DFT results

Task: estimate the PBE+D3(BJ) result for Sn2Mo2S7Se [No. 156].
Answer: lattice parameter a 3.368 angstrom and c-axis lattice parameter 24.13 angstrom

Task: estimate the DFT (PBEsol) result for orthorhombic InS [No. 58].
Answer: lattice parameter a 4.376 angstrom, lattice parameter b 10.68 angstrom, c-axis lattice parameter 3.950 angstrom, ρ_calc 5.283 g/cm3, average distance from each atom to its closest neighbor 2.517 angstrom and min. internuclear distance 2.517 angstrom
In experiments on it, a = 4.451, b = 10.65, c = 3.946 Å (orthorhombic, single crystal, 275 K, single-crystal X-ray diffraction, on the paper's own axes) and the density is 5.2 g/cm³ (orthorhombic, 298 K).

Task: estimate the PBE+D3(BJ) result for W4S5Se3 [No. 1].
Answer: lattice parameter a 3.201 angstrom, lattice parameter b 5.533 angstrom and c-axis lattice parameter 12.82 angstrom

Task: estimate the PBE+D3(BJ) result for a Bi_Te center in InGaSeTe [No. 187] (site fraction 1/8).
Answer: lattice parameter a 4.023 angstrom, c-axis lattice parameter 16.74 angstrom, mean distance between the dopant and its 3 nearest neighbours 2.931 angstrom and volume change per atom -0.155 %